Within MACE-MPA-0 (machine-learned potential), Gd1 O4 Sr1 (space group Cm, monoclinic) (lattice fixed to that of SrLaO₄) (remark: without LO-TO splitting) is found to have an ω_max(Γ) of 947 cm-1.

Within PET-OMat-S (machine-learned potential), Ca1 Ge1 Zn3 (space group I4mm, tetragonal) (remark: without LO-TO splitting) is found to have an ω_max(Γ) of 219 cm-1.

Within DFT-LDA, Ge1 Sc2 Se1 (space group R3̄m, rhombohedral) (applied [0001]–[11̄00] shear of +2.25%) (remark: without LO-TO splitting) is found to have an ω_max(Γ) of 273 cm-1.

Within CHGNet 0.3.0+D3(BJ) (machine-learned potential), Ga3 In3 P4 Sb2 (space group Cm, monoclinic) (biaxial ε∥ = -0.8%, (001) plane) (remark: without LO-TO splitting) is found to have an ω_max(Γ) of 276 cm-1.

Within optPBE-vdW, AlB2-type zirconium diboride (space group P6/mmm, hexagonal) (remark: without LO-TO splitting) is found to have an ω_max(Γ) of 748 cm-1.

Within DFT (PBEsol), Nb1 O8 Si2 Y1 (space group I4̄, tetragonal) (remark: without LO-TO splitting) is found to have an ω_max(Γ) of 854 cm-1.

When unstrained SiC (3-layer polytype, F-43m) is measured, the highest zone-centre phonon is 795 cm⁻¹ (Raman). 27R-silicon carbide (space group R3m, rhombohedral) ((0001) plane strained biaxially by +1.6%, remaining dimensions unchanged) was studied in DFT (PBEsol) (remark: without LO-TO splitting), where its ω_max(Γ) equals 919 cm-1.

Within DFT (PBEsol), Cl6 Cs1 In1 Tl2 (space group R3, rhombohedral) (lattice fixed to that of CsK₂InCl₆) (remark: without LO-TO splitting) is found to have an ω_max(Γ) of 260 cm-1.

Al1 Cu1 Ni2 (space group P4/mmm, tetragonal) was studied in HSE03 (remark: without LO-TO splitting), where its ω_max(Γ) equals 311 cm-1.

Within r2SCAN meta-GGA, Mg2CuGaSe4 (space group I-42m) (+2.4% uniaxial strain along [110]) (remark: without LO-TO splitting) is found to have an ω_max(Γ) of 297 cm-1.

Within DFT (PBEsol), HfGeSe4 (space group I41/a) (+1.2% uniaxial strain along [100]) (remark: without LO-TO splitting) is found to have an ω_max(Γ) of 246 cm-1.

O2 Rb1 Sc1 (space group P6₃/mmc, hexagonal) (3 GPa) was studied in DFT (PBEsol) (remark: without LO-TO splitting), where its ω_max(Γ) equals 597 cm-1.

Within r2SCAN meta-GGA, Ca1 Cl1 O2 Sb1 (space group P2₁/m, monoclinic) (remark: without LO-TO splitting) is found to have an ω_max(Γ) of 650 cm-1.

L12 Pt₃Cd was studied in MACE-MPA-0 (machine-learned potential) (remark: without LO-TO splitting), where its ω_max(Γ) equals 172 cm-1.

Within DFT (PBEsol), Ir2PdGa3 (space group P4/mmm) (remark: without LO-TO splitting) is found to have an ω_max(Γ) of 246 cm-1.

Within HSE06 hybrid DFT, discandium carbide (Sc₂C) (space group P3̄m1, trigonal) (biaxial ε∥ = -0.5%, (0001) plane) (remark: without LO-TO splitting) is found to have an ω_max(Γ) of 483 cm-1.